tetragonal rutile vanadium dioxide, (100) facet, d_slab = 9.2 Å by GGA-PBE → mean distance to the nearest neighbour 1.846 Å, distance between the film's outermost nuclei 8.863 Å, shortest distance between two atoms 1.757 Å
B2 nickel monoaluminide (space group Pm3̄m) by GGA-PBE → density of states within about 0.2 eV of the Fermi level 0.426 states/eV per atom
Na3BiO4 (space group P2/c), Sn substituting for Bi, 1 in 4 by r²SCAN → net spin moment of the cell 1 μB, largest spin moment on one atom 0.408 μB
In₂N₄ScY (space group Pm) by HSE → calculated widest gap near the Fermi level 2.312 eV, calculated gap between filled and empty levels 2.312 eV
Cd2Zn2S3Se (space group P3m1) by GGA-PBEsol → calculated widest gap near the Fermi level 0.719 eV, calculated gap between filled and empty levels 0.719 eV
Ti2ZnSi (space group Pmmm), (110) surface, 6.8 Å film by GGA-PBE → mean distance to the nearest neighbour 2.701 Å, distance between the film's outermost nuclei 4.755 Å, shortest distance between two atoms 2.656 Å
AsGa₄N₃ (space group P4̄3m), neutral arsenic monovacancy, 32-site supercell, all Δμ = 0 relative to the elemental phases by MACE-MPA-0 (machine-learned potential) → defect formation energy 0.32 eV
TiCrC2 (space group R-3m), (11-20) surface, 8.8 Å film by GGA-PBEsol → work function 4.47 eV
Br₂CuO₂Sr₂ (space group I4/mmm), (100) facet, d_slab = 8.0 Å by GGA-PBE → mean distance to the nearest neighbour 2.416 Å, distance between the film's outermost nuclei 7.228 Å, shortest distance between two atoms 1.911 Å
CdMgO₃Zn (space group P3m1), neutral cadmium monovacancy, 24-site supercell, all Δμ = 0 relative to the elemental phases by GGA-PBEsol → defect formation energy 3.63 eV
Al4GeO8 (space group C2/m) by vdW-DF-cx (remark: doubtful: it includes the strain energy of another functional's geometry) → energy of formation -2.81 eV/atom
CoScSi (space group Pnma) by PET-OMat-S (machine-learned potential) → volume 14.6 Å³/atom
reidite (zirconium orthosilicate) by RPBE → calculated widest gap near the Fermi level 4.234 eV, calculated gap between filled and empty levels 4.234 eV; vs expt.: ZrSiO4 (body-centred tetragonal, I41/amd): band gap 6.5 eV (approximate experimental value)
chalcopyrite AgGaSe2 (space group I-42d) by GGA-PBEsol → lattice constant a 5.922 Å, lattice constant c 11.09 Å; vs expt.: a = 5.985, c = 10.9 Å (chalcopyrite, 298 K)
BrCd₂Cs₂I₅ (space group I4/mmm) by r²SCAN (remark: doubtful: the gap is so narrow that the bands may be inverted) → hole mass (harmonic mean over directions) 0.616 m_e
As₄GaIn₃ (space group R3m), tin substitutional on arsenic (site 3 of 4), substitution level 1/16 by PBE+D3 (remark: doubtful) → net spin moment of the cell 0.000 μB, largest spin moment on one atom 0.000 μB
BaBi₃Sb₃Sr (space group P4̄m2) by GGA-PBE → volume 32.2 Å³/atom
GePd₂Si (space group Pmn2₁) by GGA-PBEsol → energy of formation -0.56 eV/atom
indium monosulfide (space group P6̄m2), free-standing 2D crystal, 2 layers thick by HSEsol → calculated smallest direct gap 2.211 eV; vs expt.: bulk InS (Pnnm): smallest direct gap 2.45 eV (single crystal, 290 K, electroreflectance)
2H-SnS2 (space group P-3m1), sheet, 1 layer by PBE+D3(BJ) → hole mass (harmonic mean over directions) 0.475 m_e
Ge₂PtZr (space group Pmn2₁), (100) facet, d_slab = 8.2 Å by GGA-PBEsol → work function 4.18 eV
w-boron nitride, (112̄0) facet, d_slab = 6.4 Å by GGA-PBE → surface energy 2.19 J/m2
AgCo₃ (space group I4/mmm), (100) facet, d_slab = 5.5 Å by r²SCAN (remark: doubtful: it includes the strain energy of another functional's geometry) → surface energy 1.75 J/m2
LiNbO3-type FeGaO₃ (space group R3c) by GGA-PBE (remark: not the ground state; doubtful: it includes the strain energy of another functional's geometry) → energy of mixing from Fe2O3 and Ga2O3 in the R-3c structure 11.28 meV/atom
Cd₅HgS₃Se₂Te (space group Pm) by PBE+rVV10L (remark: doubtful: it includes the strain energy of another functional's geometry) → energy of formation -0.49 eV/atom
LaPb₂Sn (space group P4/mmm) by GGA-PBE → transverse speed of sound in a polycrystal 1.522 km/s, elastic Debye temperature 163.3 K
pyrite-type nickel disulfide (space group Pa3̄) by r²SCAN → density of states within about 0.4 eV of the Fermi level 0.706 states/eV per atom
HfZr3O8 (space group Pmm2), neutral O vacancy (site 2 of 6), 24-atom cell, from the pure elements by MACE-MPA-0 (machine-learned potential) → defect formation energy 5.79 eV
AgCl₂Li (space group P4/mmm), (110) facet, d_slab = 10.7 Å by GGA-PBEsol → surface energy 0.15 J/m2
Sc2BC2 (space group Fmmm) by r²SCAN → volume 11.9 Å³/atom
In2AlGaTe4 (space group P3m1) by DFT-LDA → volume 31.3 Å³/atom
PbSnS2 (space group Amm2), (010) surface, 4.1 Å film by HSE06@PBE (remark: doubtful) → calculated smallest direct gap 2.069 eV